Benchmark for NH4Zn(NH3)PO4 (P21/c)

### Volume
| source | value | notes |
|---|---|---|
| r²SCAN+rVV10 | 8.56 Å³/atom | calculated |
| lab | 8.98 Å³/atom | 273 K, diffraction |